[r2SCAN+D3(BJ)] NbRu3Si2 (#123), tantalum dopant on a niobium site (Ta_Nb), 1/4 substitution: density of states within about 0.4 eV of the Fermi level = 0.478 states/eV per atom
[r2SCAN meta-GGA] V3Ir2 (#69): volume = 13.7 Å³/atom
[r2SCAN meta-GGA] Tl2Cu2SnSe4 (#42), (1 1 0)-oriented surface, d_slab = 4.0 Å: surface energy = 0.25 J/m2
[HSE06 hybrid DFT] Nb8Pt (#139), (1 0 0)-oriented surface, d_slab = 9.7 Å: theoretical band gap = 0.00 eV
[r2SCAN meta-GGA] Ga2Al3P5 (#160), (11-20)-oriented surface, d_slab = 7.7 Å: theoretical smallest direct gap = 1.848 eV
[HSE06 hybrid DFT] HfCoPt2 (#139) (remark: doubtful: it includes the strain energy of another functional's geometry): formation energy = -1.02 eV/atom
[vdW-DF2] HfZrN2 (Pmmn), neutral Zr vacancy, 32-atom cell, from the pure elements (remark: doubtful: it includes the strain energy of another functional's geometry): formation energy = 2.36 eV
[r2SCAN meta-GGA] Sc2Co3RhSn2 (#69): volume = 15.5 Å³/atom
[r2SCAN meta-GGA] YbGd2In3 (P-3m1) (remark: doubtful: the cell and its end members may not have kept one structure): energy of mixing from YbIn and GdIn in the Pm-3m structure = 4.289 meV/atom
[r2SCAN meta-GGA] In7AlP8 (#42), neutral phosphorus-on-indium antisite defect (P_In) (site 1 of 3), periodic cell with 32 atoms: mean outward shift of the defect site's first shell of neighbours = -0.112 Å, largest shift of a host atom = 0.193 Å
[r2SCAN meta-GGA] Cu3AuInSb (#160): volume = 16.8 Å³/atom
[HSE06 hybrid DFT] Ag2HgSnS2Se2 (#5), tellurium dopant on a selenium site (Te_Se), 1/8 substitution (remark: doubtful: it includes the strain energy of another functional's geometry): substitution energy = 0.30 eV
[r2SCAN meta-GGA] PtPd6Cu (#225): lattice constant a = 7.768 Å
[r2SCAN meta-GGA] Ti3Si4C7 (#160): lattice constant a = 3.165 Å, lattice constant c = 55.63 Å
[r2SCAN-L] W2TiMoTe8 (#187): density of states within about 0.4 eV of the Fermi level = 0.255 states/eV per atom
[vdW-DF-cx] IrCuZn6 (#25): density of states within about 0.4 eV of the Fermi level = 0.291 states/eV per atom
[DFT-LDA] TiSn4S5Se5, neutral selenium monovacancy (V_Se) (site 4 of 5) in a sheet, periodic cell with 30 atoms: ionization energy = 6.05 eV
[rev-vdW-DF2] B20 PtAl (P213), Ru substituting for Pt, 1 in 16 (remark: doubtful: it includes the strain energy of another functional's geometry): substitution energy = 1.39 eV
[AM05+U] LiMnPO5 (#2), neutral oxygen monovacancy (V_O) (site 4 of 5), periodic cell with 32 atoms: theoretical widest gap near the Fermi level = 1.125 eV, theoretical gap between filled and empty levels = 1.125 eV
[HSE06 hybrid DFT] Ti2Pt2NiCuAl2 (#115), gallium dopant on a copper site (Ga_Cu), 1/4 substitution: density of states within about 0.4 eV of the Fermi level = 0.377 states/eV per atom
[rev-vdW-DF2] AgAuAs2O4 (Pm) (remark: doubtful: the gap is so narrow that the bands may be crossed or inverted): theoretical band gap = 0.10 eV
[r2SCAN+rVV10] double perovskite La2NiRuO6, (0 1 0)-oriented surface, d_slab = 8.5 Å (remark: doubtful: it includes the strain energy of another functional's geometry): surface energy = 1.60 J/m2
[HISS] YbNiAl (#157), scandium dopant on an ytterbium site (Sc_Yb), 1/9 substitution: density of states within about 0.4 eV of the Fermi level = 0.492 states/eV per atom
[HSE06 hybrid DFT] eta-trimanganese dinitride (#139): largest spin moment on one atom = 3.826 μB; vs experimental value: ordered moment = 3.4 μB (for Mn, 11 K, neutron powder diffraction)